DFT results

| Formula | Symmetry | Case | measured | Method | Average lattice thermal conductivity at 300 K from the Boltzmann transport equation (HSE06) [W/m-K] | min. principal κL (300 K, BTE, HSE06) [W/m-K] | Ratio of κL along the most conductive direction to that along the least conductive at 300 K (Boltzmann transport, HSE06) | Average phonon linewidth as a percentage of frequency at 300 K from a BTE calculation at the HSE06 level [%] | Fractional contribution of the wave-like channel to κph at T = 300 K (BTE, HSE06 force constants) [%] |
|---|---|---|---|---|---|---|---|---|---|
| InCdPSe | Pmn2₁ | temperature: 300 | - | Boltzmann equation in the hybrid HSE06 | 9.23 | 7.65 | 1.41 | 1.27 | 0.60 |
| calcium magnesium orthosilicate olivine | - | temperature: 300 | thermal conductivity 3.31 W/(m K) (polycrystal, 98.3% dense, 308 K, steady state on a machined disk) | Boltzmann equation in the hybrid HSE06 | 5.94 | 4.44 | 1.51 | 1.74 | 7.38 |
| cubic perovskite cesium calcium fluoride | Pm3̄m | temperature: 300 | - | Boltzmann equation in the hybrid HSE06 | 2.79 | 2.79 | 1.00 | 4.80 | 9.24 |
| K2ThTe3 | C2/m | temperature: 300 | - | Boltzmann equation in the hybrid HSE06 | 0.87 | 0.58 | 1.95 | 3.19 | 11.51 |